Calculated properties

formula, symmetry, system, functional, remark, result, lab value
NaMnAs, No. 129, at the lattice parameters of NaMnP, AM05, -, magnetization M 0.53 Bohr magnetons per atom, -
Sc2InAlN4, Pmmm, "+1.5% biaxial strain in the (001) plane, other dimensions held", DFT-PBEsol, -, electron effective mass m* 0.26 mₑ, -
Sc₂GeSiO₇, No. 8, -, DFT-PBEsol, -, static dielectric constant κ 11.6, -
Sn (elemental tin), No. 139, -, PET-OMAD-S (machine-learned potential), -, elastic stiffness constant C44 12.69 GPa; νH 0.340; estimated Vickers hardness (empirical correlation) 2.016 GPa; longitudinal wave velocity of the polycrystalline aggregate 3.211 km/s; transverse acoustic velocity vT in polycrystalline form 1.581 km/s; Debye temperature ΘD from the average sound velocity 158.8 K, "Sn (I41/amd): Poisson's ratio 0.36, Vickers hardness 0.05 GPa, Debye temperature 200 K (calorimetric, limit T to 0 K); Sn (phase not stated): longitudinal speed of sound 3.32 km/s (bulk (plate) velocity); Sn (β-Sn (white), I41/amd): transverse speed of sound 1650 m/s, or 1.65 km/s (293 K)"
Mg2GeSiN4, Pc, -1.6% uniaxial strain along [100], DFT-PBEsol, -, "mh* (harmonic average over directions) 1.481 mₑ; E_strained − E_unstrained 2.283 meV atom⁻¹; uniaxial stress (+ tensile, − compressive) -3.900 GPa", -
Pb₅C₄Ge, No. 160, -, DFT-PBEsol, -, mean atomic volume 20.7 Å^3/atom, -
CuAl2-type CrSb2, I4/mcm, spins ferromagnetic, WC, doubtful: it includes the strain energy of another functional's geometry, E_f 0.16 eV/atom, -
TmAu₂In, No. 225, at the lattice parameters of TmCu₂In, DFT-PBE, -, DOS within ~0.2 eV of EF 3.114 states/eV per atom; average Fermi velocity 1.178 10⁵ m/s; spin polarisation in the vicinity of the Fermi level -86.41 %; maximum site-projected spin moment 1.366 Bohr magnetons, -
SrZn₂Ge₂, No. 139, -, r2SCAN+rVV10, doubtful: it includes the strain energy of another functional's geometry, E_f -0.43 eV/atom, -
TiNbAl2, R-3m, -, PET-OMat-S (machine-learned potential), -, mean atomic volume 17.2 Å^3/atom, -
Hf₂ZrNbN₄, No. 65, "-4.5% strain along the [001] axis, no transverse cell relaxation", DFT-PBEsol, -, calculated E_gap 0.00 eV, -
VPtS₂Se₂, No. 6, at the lattice parameters of SnPtS₂Se₂, PBE+D3(BJ), -, DOS within ~0.2 eV of EF 0.570 states/eV per atom; spin polarisation in the vicinity of the Fermi level 78.25 %; maximum site-projected spin moment 1.284 Bohr magnetons, -